VWO5 [I4mm], on the lattice of GeWO5 / r2SCAN / density of states within about 0.2 eV of the Fermi level 0.303 states/eV per atom
Cd3HgS3Se [Pm] / HSE06 / calculated band gap 1.12 eV
Li8GeO6 [R-3] / rigid-ion Morse (force field) / volume 8.3 Å³/atom; vs expt.: Li8GeO6 (P63cm): volume 9.37 Å³/atom (diffraction)
LiTlMn4O10 [Pm] / PBE+U / lattice constant a 4.895 Å / lattice constant b 3.616 Å / lattice constant c 11.52 Å / β of the conventional cell 91.60 °
marcasite-type OsP2 / HSE06 / calculated band gap 1.44 eV; vs expt.: optical gap 1.2 eV (at 300 K, by optical reflectance, on a polycrystal)
Sb2SeTe2, sheet / PBEsol / ionization energy 4.94 eV
MgZn2O3 [P-3m1] / HSEsol / calculated band gap 3.38 eV; vs expt.: MgZn2O3 (alloy, P63mc): band gap 3.99 eV (film, optical transmission)
Lu4IrAuAg2 [R-3m], -3.6% uniaxial strain along [0001] / revPBE / density of states within about 0.2 eV of the Fermi level 0.587 states/eV per atom / energy relative to the unstrained cell 12.76 meV/atom / uniaxial stress, positive in tension -5.637 GPa